Calculated properties

1. Al2SiO5 (Pnnm): r2SCAN+rVV10 electron effective mass m* 0.46 m₀
2. 2H-silver, +1.5% biaxial strain in (0001), no Poisson relaxation: GGA-PBE lowest optical phonon frequency at Γ (imaginary shown as negative) 64.09 1/cm
3. NaLaMn2O6 (P4/mmm), spins ferromagnetic: GGA-PBE magnetic moment per atom 0.60 μ_B/atom
4. germanium (P6₃/mmc): MACE-MPA-0 (machine-learned potential) (remark: without LO-TO splitting) top zone-centre optical mode 92 1/cm; vs lab value: Ge (diamond type, Fd-3m): highest zone-centre phonon 301 cm⁻¹ (Raman scattering)
5. rock-salt PbSe (Fm-3m): DFT-LDA cell volume per atom 27.5 A^3/atom; vs lab value: volume 28.71 Å³/atom (diffraction)
6. Pr₃ZnC (Pm3̄m): GGA-PBE E_form -0.19 eV per atom
7. Ag5CuSn2 (Pm), -0.5% uniaxial strain along [001]: DFT-LDA lattice constant a 4.998 Å, unit cell dimension b 4.634 Å, c-axis lattice parameter 5.836 Å, density ρ 10.32 g/cm³, average nearest-neighbor distance 2.817 Å, shortest Cu–neighbor distance in the first coordination shell 2.805 Å
8. MnFe₂CoNi₈ (C2/m): MEAM (force field) bulk modulus B 185 GPa